First-principles data

Sn3Pt2S10 (space group C2/m), sheet, 2 layers / LDA / EA 5.0 eV
ZrZnGa$_2$ (space group P4/mmm), neutral zinc vacancy defect, 32-atom cell, from the pure elements / r2SCAN+SOC (remark: doubtful) / formation energy E$_f$ 0.7 eV
Hf2CrSi2 (space group P4/mbm) / optB86b-vdW (remark: doubtful: it includes the strain energy of another functional's geometry) / heat of formation -0.6 eV per atom
rubidium hexatitanate (Rb$_2$Ti$_6$O$_{13}$) (space group C2/m), neutral titanium vacancy defect (site 1 of 3), 42-atom cell, from the pure elements / r2SCAN / formation energy E$_f$ 13.7 eV
Ti5Sn, (100) film, about 8 Å thick, with Zr for the outermost Ti / PBEsol / electronic density of states near the Fermi level (within about 0.2 eV) 1.167 states/eV per atom
rhenium triiodide (ReI$_3$) (space group P2$_1$/m), rhenium-site tungsten (7-fold site), 1 in 6 / LDA / total spin moment m$_s$ of the cell 0.923 μ_B / largest on-site spin moment 0.245 μ_B
CrIr2 (space group Cmcm), (001) surface, 6.4 Å film / r2SCAN / work function 5.2 eV
Ca$_2$AgZn$_3$Sn$_4$ (space group C222), tin-site lead (site 2 of 3), 1 in 12 / r2SCAN-L (remark: doubtful: it includes the strain energy of another functional's geometry) / substitution energy E$_{sub}$ 0.2 eV
hexagonal sodium phosphide (space group P6$_3$/mmc), (10-10) surface plane, 12.8 Å film / PET-OMat-S (machine-learned potential) / E$_{surf}$ 0.7 J m⁻²
Mg4GaSn3 (space group P4/mmm), neutral Sn vacancy (site 2 of 2), 32-atom cell / HSE03 (remark: doubtful) / electronic density of states near the Fermi level (within about 0.4 eV) 0.382 states/eV per atom
Sn$_3$Si$_2$ (space group Imm2) / r2SCAN / atomic volume 28 Å^3/atom
TiV$_3$ (space group P4/nmm) / PBEsol / single-crystal elastic constant C33 219.3 GPa / single-crystal elastic constant C44 8.04 GPa / polycrystalline Poisson's ratio ν (Hill average) 0.430
CoAs$_2$O$_6$ (space group P-31m), (11-20) surface plane, 9.6 Å film / PBEsol (remark: not the ground state) / ionization potential (IP) 6.2 eV
copper aluminum oxide (CuAlO$_2$) (space group Cmcm) / r2SCAN / atomic volume 10 Å^3/atom [lab value: CuAlO2 (R-3m): volume = 10.04 Å³/atom (diffraction)]
TaNbIn (space group I4mm), (100) surface plane, 5.2 Å film / HSE06 / calculated VBM–CBM gap 0.0 eV
SrTcO$_3$ (space group C2/m), (110) surface plane, 10.4 Å film / r2SCAN+D3(BJ)-ATM / calculated lowest direct bandgap 0.947 eV
CsSrSb (space group P4/nmm) / HSE06 / average electron effective mass 0.23 m_0
In8P4As3Sb (space group P3m1), Se substituting for As (site 3 of 3), 1 in 9 / PET-OMat-S (machine-learned potential) / substitution energy E$_{sub}$ -0.4 eV
In$_3$Al$_3$P$_2$As$_4$ (space group C222), neutral aluminum-on-indium antisite defect (next to 2 As and 2 P), 24-atom cell, from the pure elements / TM (remark: doubtful: it includes the strain energy of another functional's geometry) / formation energy E$_f$ -0.4 eV
MgLaIrSi$_2$ (space group I-4m2), (100) surface plane, 6.2 Å film / PBEsol / E$_{surf}$ 1.6 J m⁻²
BaNi$_3$Ga$_2$ (space group P-1), (001) surface plane, 13.9 Å film / r2SCAN / work function 3.1 eV
B$_5$SbAs$_4$ (space group R3m) / HSE06 / calculated VBM–CBM gap 1.3 eV
RbMn$_3$Cr$_2$S$_8$ (space group C2/m) / SevenNet-l3i5 (machine-learned potential) / atomic volume 19 Å^3/atom
BiLaO$_3$ (space group R3c) / MACE-MPA-0 (machine-learned potential) / heat of formation -2.5 eV per atom